Formula & Symmetry & Case & Functional & Volume [Å³ per atom] & observed \\
\hline
rhombohedral HfWC$_2$ & R$\bar{3}$m, No. 166 & - & SevenNet-l3i5 (machine-learned potential) & 11.4 & - \\
tetragonal Zn$_4$GeSiO$_8$ & I$\bar{4}$, No. 82 & +1.5% [100] uniaxial strain & MACE-MPA-0+D3(BJ) (machine-learned potential) & 12.0 & - \\
t-Te & - & under biaxial strain of -0.75% in the (11$\bar{2}$0) plane & PBE+D3(BJ) & 31.6 & unstrained Te (P3221): volume = 33.77 Å³/atom (diffraction) \\
scandium titanium aluminum oxide Sc2TiAlO6 & Fm-3m, #225 & - & PBEsol & 10.2 & - \\
trigonal NaLi$_5$P$_2$ & P3m1, No. 156 & under biaxial strain of -1% in the (0001) plane & PET-OMAD-S (machine-learned potential) & 15.6 & - \\
orthorhombic ZrO$_2$ & Pca2$_1$, No. 29 & under biaxial strain of +2% in the (100) plane & rigid-ion Morse (force field) & 11.7 & unstrained ZrO2 (Pca21): volume = 11.28 Å³/atom (diffraction) \\
tetragonal In$_4$GaPAs$_4$ & I4mm, No. 107 & - & PBE & 22.5 & - \\
rock-salt ZnO & Fm$\bar{3}$m, No. 225 & - & PBE+D3(BJ) & 9.9 & ZnO (P63mc): volume = 11.90 Å³/atom (293 K, diffraction) \\
orthorhombic CdCl$_2$ & Pnnm, No. 58 & - & PBEsol & 24.2 & CdCl2 (R-3m): volume = 24.94 Å³/atom (diffraction) \\
cubic MoCo$_3$ & Pm$\bar{3}$m, No. 221 & - & PBE & 11.6 & MoCo3 (P63/mmc): volume = 11.69 Å³/atom (diffraction) \\
orthorhombic Ba$_3$B$_2$As$_4$ & P2$_1$2$_1$2$_1$, No. 19 & at p = 8 GPa & r2SCAN & 26.1 & - \\
orthorhombic CsAlH$_4$ & Cmc2$_1$, No. 36 & - & PBE & 16.9 & - \\
fcc Pt & - & at p = 1.5 GPa & PBE & 15.5 & Pt (Fm-3m) at ambient pressure: volume = 15.08 Å³/atom (diffraction) \\
BaSrSnTiO6 & Pmmm & +1.5% uniaxial strain along [001] & rigid-ion Morse (force field) & 13.2 & - \\
trigonal PbSn$_2$SSe$_2$ & P3m1, No. 156 & - & LDA & 25.3 & - \\
orthorhombic V$_3$B$_4$ & Immm, No. 71 & - & PBEsol & 8.4 & volume = 8.62 Å³/atom (295 K, diffraction) \\